At the PBEsol level, the (110) surface plane of TiRuFeGe (titanium ruthenium iron germanide) [F$\bar{4}$3m, No. 216] (thickness t = 4.2 Å) (remark: doubtful) shows an electron work function of 4.3 eV. At the PBEsol level, the (110) surface of V5Cr4Zn [P4/mmm] (8.2 Å film) shows an electron work function of 4.9 eV. According to r2SCAN+SOC, the (110) surface plane of V-Au compound V$_{3}$Au$_{2}$ [I4/mmm, No. 139] (thickness t = 6.5 Å) has an electron work function of 4.7 eV. According to r2SCAN, the (10$\bar{1}$0) surface plane of Sr-Au-Cu compound SrAu$_{2}$Cu [R$\bar{3}$m, No. 166] (thickness t = 10.2 Å) has an electron work function of 3.5 eV. At the r2SCAN level, the (110) surface plane of Y-Pd-Au-In compound YPdAuIn [F$\bar{4}$3m, No. 216] (thickness t = 4.8 Å) shows an electron work function of 3.6 eV. At the r2SCAN+SOC level, the (001) surface plane of W-Rh compound WRh$_{2}$ [I4$_{1}$/amd, No. 141] (thickness t = 22.9 Å) shows an electron work function of 5.0 eV. According to PBEsol, a slab cut parallel to the (100) plane of ordered Hf$_{0.8}$Ti$_{0.2}$C (approximately 7 Å thick, {310} in cubic notation, with boron replacing the outermost carbon) has an electron work function of 3.9 eV. According to PBEsol+SOC, the (110) surface plane of V-Pd-Au compound VPdAu [I4mm, No. 107] (thickness t = 3.9 Å) has an electron work function of 4.8 eV. According to r2SCAN+D3(BJ)-ATM, the (100) surface plane of Ag-In compound Ag$_{8}$In [I4/mmm, No. 139] (thickness t = 13.0 Å) (remark: doubtful) has an electron work function of 4.1 eV. At the PBEsol level, the (110) surface of ScZr4Cu [P4/mmm] (6.7 Å film) shows an electron work function of 3.7 eV. At the r2SCAN level, the (110) surface plane of Ti-W-Rh compound Ti$_{2}$WRh [P4/mmm, No. 123] (thickness t = 8.7 Å) shows an electron work function of 4.5 eV. According to PBEsol, the (100) surface plane of BaZn$_{2}$Sb$_{2}$ (barium zinc antimonide) [P4/nmm, No. 129] (thickness t = 5.0 Å) has an electron work function of 3.9 eV. At the r2SCAN+D3(BJ) level, the (110) surface of Zr4AuAg [P4/mmm] (9.2 Å film) shows an electron work function of 3.8 eV. At the PBEsol level, the CaRu$_{2}$GeAs(100) surface [I4mm, No. 107] (thickness t = 8.4 Å) shows an electron work function of 4.3 eV. According to LDA, the (11$\bar{2}$0) surface plane of Ca-Au-Zn compound CaAu$_{3}$Zn$_{3}$ [P6$_{3}$/m, No. 176] (thickness t = 8.3 Å) has an electron work function of 3.9 eV. According to HSE12s, the (11-20) surface of kotulskite (PdTe) [P63/mmc] (10.4 Å film) has an electron work function of 4.8 eV. At the HSEsol level, the (010) surface of LaRh2Zn5 [Immm] (7.5 Å film) shows an electron work function of 3.9 eV. According to HSE06, the (100) surface plane of La-Co-Al compound LaCoAl [Pbcm, No. 57] (thickness t = 5.6 Å) has an electron work function of 2.2 eV. According to LDA, the (11$\bar{2}$0) surface plane of LuScO$_{2}$ (lutetium scandium oxide) [R$\bar{3}$m, No. 166] (thickness t = 5.2 Å) has an electron work function of 3.1 eV. According to LDA, the FePTe(001) surface [P2$_{1}$/c, No. 14] (thickness t = 11.0 Å) has an electron work function of 4.9 eV. According to PBEsol, the (100) surface plane of La-Ni-Cu-Al compound LaNiCuAl$_{2}$ [P4/nmm, No. 129] (thickness t = 8.4 Å) has an electron work function of 3.8 eV. According to HSE06, the (110) surface plane of BeOsSi (beryllium osmium silicide) [I4mm, No. 107] (thickness t = 10.5 Å) (remark: doubtful: the k-mesh, or the interpolation on it, may be too coarse) has an electron work function of 4.5 eV. At the vdW-DF-cx level, the (100) surface of PbSnS2 [Pmmn] (6.2 Å film) (remark: doubtful) shows an electron work function of 4.1 eV. In the lab, Sn0.5Pb0.5S (alloy, orthorhombic layered (SnS type), Pnma) shows a work function of 4.2 eV (film, (100) face, UPS). According to r2SCAN, a slab cut parallel to the (001) plane of Zr$_{2}$ZnC (zirconium zinc carbide) (around 9 Å in thickness, indices relative to the ordered structure's axes, outermost Zn exchanged for Hg) has an electron work function of 3.9 eV.